Calculations on Cu2CoGaSe4 [Fmm2] (spins up-up-down) with AM05 yield a total magnetic moment per atom of 0.1 Bohr magnetons per atom. Calculations on 87R-SiC (-1.5% axial strain in the [1-100] direction) with Tersoff (force field) yield a V/N of 10 Å³ per atom. When unstrained SiC (R3m) is measured, the volume is 10.36 Å³/atom (diffraction). With LAK, we obtain for Sn5Ge3O8 [P4mm] (ε_biax = +2.4% in the (001) plane) a mh* (harmonic average over directions) of 3.515 mₑ. With MACE-MPA-0+D3(BJ) (machine-learned potential), we obtain for CaTe2O5 [C2/c] (remark: without LO-TO splitting) a highest phonon wavenumber at q = 0 (without LO–TO splitting) of 762 cm-1. With HSE06 hybrid DFT, we obtain for Ti3InN [Pm-3m] (-2.4% uniaxial strain along [001]) an E(ε) − E(0) of -7.551 meV atom⁻¹ and an applied uniaxial stress (σ > 0 for tension) of 1.724 GPa. Calculations on CrSe [I-4m2] with GGA-PBEsol yield a total magnetic moment per atom of 0.0 Bohr magnetons per atom. With ωB97X, we obtain for MgSiAsP [Cc] (P1 configuration, 67% heteroatomic pairs) (remark: doubtful: it includes the strain energy of another functional's geometry) a configurational energy (I212121 ordering taken as zero) of -3.101 meV atom⁻¹. Calculations on C14H16Cl2N2O6 [P-1] (+1.2% biaxial strain in the (100) plane) with rVV10 yield a V/N of 10 Å³ per atom. In the lab, unstrained C14H16Cl2N2O6 (P-1) shows a volume of 9.91 Å³/atom (180 K, diffraction). With HSE06 hybrid DFT, we obtain for PuSe2 [P4/nmm] (under biaxial strain of +1.5% in the (001) plane, other dimensions fixed) a near-Fermi-level density of states (DOS, window half-width ≈ 0.2 eV) of 0.160 states/eV per atom, a DOS spin polarization near EF of 18.36 % and a largest local spin magnetic moment μ_spin of 4.791 Bohr magnetons. With GGA-PBEsol, we obtain for Sn2MnReO6 [Fm-3m] (remark: doubtful) a V/N of 12 Å³ per atom. Calculations on IrCo6Pt [P-6m2] with BEEF-vdW yield a total magnetic moment per atom of 1.4 Bohr magnetons per atom. With r2SCAN meta-GGA, we obtain for Ag3CuBr8 [R-3m] (at 2 GPa) a V/N of 24 Å³ per atom. Calculations on TiTaNbCo [F-43m] with r2SCAN meta-GGA yield a Hill-averaged Poisson ratio of 0.343, a polycrystalline P-wave velocity of 5.087 km s⁻¹, a transverse elastic wave velocity in the polycrystal of 2.484 km s⁻¹ and a Debye characteristic temperature from elastic data of 334.8 K. Calculations on CaMgAg3AuIn2 [R-3m] with GGA-PBEsol yield a ΔEf of -0.3 eV per atom. With r2SCAN meta-GGA, we obtain for Ge4SiC [P3m1] a V/N of 19 Å³ per atom. Calculations on TaW4TiN6 [P-6m2] with MGGAC yield a near-Fermi-level density of states (DOS, window half-width ≈ 0.4 eV) of 0.406 states/eV per atom. With GGA-PBEsol, we obtain for Fe5Pb [P4/mmm] (ferromagnetic (110) planes stacked antiferromagnetically) a theoretical density of 10.24 g/cm3 and an avg. NN distance rNN of 2.469 Å. With r2SCAN meta-GGA, we obtain for Sr2Cu2MgO2Se2 [I4/mmm] an effective mass of electrons of 0.22 mₑ. Calculations on ZnSe [Fm-3m] (at 8 GPa) with r2SCAN meta-GGA yield a near-Fermi-level density of states (DOS, window half-width ≈ 0.2 eV) of 0.248 states/eV per atom and an average vF of 4.485 10⁵ m/s. Calculations on Mg7Se6Te [R3m] with WC yield a calculated min. direct gap of 1.522 eV. With r2SCAN meta-GGA, we obtain for LaHfNO2 [Imma] (at p = 2.5 GPa) an a-axis lattice constant of 5.700 Å, a length of lattice vector b of 8.294 Å, a cell parameter along the c axis of 5.757 Å, a theoretical density of 8.868 g/cm3 and an avg. NN distance rNN of 2.137 Å. With TM, we obtain for Zn5Cu [P4/mmm] a near-Fermi-level density of states (DOS, window half-width ≈ 0.2 eV) of 0.315 states/eV per atom. With r2SCAN meta-GGA, we obtain for ScGa3Al2N6 [C222] a bulk modulus B0 of 190 GPa. With PBEsol+SOC, we obtain for MgZnPbTiO6 [R3] a calculated electronic band gap of 1.7 eV.